Compound & Symmetry & System & lab value & Theory & Remark & Result \\
\hline
β-tungsten monoboride & #63 & -0.5% uniaxial strain along [001] & unstrained WB (I41/amd): volume 10.27 Å³/atom (diffraction) & TM & - & atomic volume 10.3 Å³ per atom \\
tetragonal Ba$_3$NiO$_4$ & #139 & - & - & r²SCAN & without LO-TO splitting & highest-frequency Γ mode without LO–TO splitting 589 1/cm \\
monoclinic Al$_2$BiSbTe$_4$ & #10 & - & - & GGA-PBEsol & - & computed electronic band gap 0.00 eV \\
orthorhombic La$_2$PdIrMg$_4$ & #38 & - & - & GGA-PBEsol & - & atomic volume 22.7 Å³ per atom \\
tetragonal Ba$_2$MgTe$_2$F$_2$ & #115 & - & - & GGA-PBEsol & - & E$_{form}$ -2.44 eV/atom \\
rhombohedral Sc$_2$ZnO$_4$ & #160 & - & - & AM05+U & - & average electron effective mass 0.80 m_0 \\
orthorhombic Ag$_2$ZnIn & #65 & - & - & BEEF-vdW & - & transverse acoustic velocity v$_T$ in polycrystalline form 1.106 km s⁻¹; θ$_D$ from the mean sound velocity 138.7 K \\
TaPt5 & Cmmm & - & - & PET-MAD-S 1.6 (machine-learned potential) & without LO-TO splitting & highest-frequency Γ mode without LO–TO splitting 173 1/cm \\
Ta3Mo2Co & P4/mmm & - & - & r²SCAN & - & lowest zone-centre optic mode frequency (negative when imaginary) 63.52 1/cm \\
tetragonal Ru$_2$Ga$_3$ & #139 & on the lattice of Ru2Al3 & - & r²SCAN & - & out-of-plane (c-axis) ρλ product 19.95 10⁻¹⁶ Ω m² \\
Ba2CuAg3O4 & C2/m & - & - & GGA-PBEsol & - & computed electronic band gap 1.73 eV \\
MgZnO2 & R-3m & -0.8% uniaxial strain along [0001] & Mg0.5Zn0.5O (alloy): band gap 4.5 eV (film, metastable solid solution) & r²SCAN & - & computed electronic band gap 2.99 eV \\